- tetragonal Pd9Sn2Bi (P4/mmm, #123): PBEsol c33 233.2 GPa, c44 72.61 GPa, Hill-averaged Poisson ratio 0.339
- orthorhombic Ag3AsS4 (Pmn2_1, #31), Ir on the As site (Ir_As), 1/4 substitution: GW (G0W0@HSE06) (remark: doubtful) computed largest energy gap near the Fermi level 1.302 eV, computed energy gap between occupied and unoccupied states 1.302 eV
- BaMg3 (Fm-3m), (110) surface, 22.0 Å film: N12-SX work function φ 2.4 eV
- Ge2SnF8 (C2/m), sheet, 2 layers: optB88-vdW IP 7.4 eV
- trigonal CsMnBiCl6 (P312, #149), neutral native Cl interstitial (Cl_i), vs. pure elements, 27 atoms/cell: r2SCAN formation enthalpy -0.2 eV
- monoclinic ZrMoHfTaC2N2 (C2/m, #12): r2SCAN formation enthalpy -1.1 eV per atom
- orthorhombic Cs2ZrSe3 (Cmcm, #63), Nb on the Zr site (Nb_Zr), 1/4 substitution: LDA net μ_spin per cell 1 μB, maximum spin magnetic moment on a single atom 0.503 μB
- hexagonal MnNi5 (P-62m, #189): PBEsol+DMFT largest screened d-shell local moment in the paramagnetic phase 3.512 μB, largest instantaneous d-electron local moment 3.679 μB
- orthorhombic In2Al3PSb4 (Imm2, #44), Ge on the Sb site (Ge_Sb) (site 2 of 4), 1/20 substitution: HSE06 computed largest energy gap near the Fermi level 0.733 eV, computed energy gap between occupied and unoccupied states 0.000 eV
- monoclinic Hf4ZrS10 (C2/m, #12), As on the S site (As_S) (site 1 of 5), dopant: As, 5%: LDA (remark: doubtful) net μ_spin per cell 0.193 μB, maximum spin magnetic moment on a single atom 0.072 μB
- orthorhombic HfTiSe4 (Imma, #74), neutral Ti antisite on the Hf site (Ti_Hf), simulation box of 24 atoms: HSE06 computed energy gap between occupied and unoccupied states 0.155 eV
- Mg2Pb4S3Se3 (P1), Sb substituting for S (site 2 of 3), 1 in 6: HSE06 (remark: doubtful: it includes the strain energy of another functional's geometry) substitutional energy 2.2 eV
- monoclinic Mg8Pt4Pd2ZnIn (P2/m, #10): r2SCAN formation enthalpy -0.7 eV per atom
- trigonal VPt3Te8 (P-3m1, #164), neutral Pt-site vacancy (v_Pt) (site 2 of 2), simulation box of 36 atoms: r²SCAN+D3(BJ) DOS near E_F (about ±0.4 eV) 0.579 states/eV per atom, spin polarization around the Fermi energy 32.65 %, net μ_spin per cell 5.064 μB, maximum spin magnetic moment on a single atom 2.083 μB
- baddeleyite (ZrO2): mBEEF computed largest energy gap near the Fermi level 4.238 eV, computed energy gap between occupied and unoccupied states 4.238 eV [observed: band gap 5.5 eV]
- monoclinic La2YLuO6 (P2_1/c, #14), Mg on the Lu site (Mg_Lu), 1/4 substitution: PBEsol (remark: doubtful: the moment doesn't fit the electron count, so bands are partly filled on this k-mesh) net μ_spin per cell 0.856 μB, maximum spin magnetic moment on a single atom 0.056 μB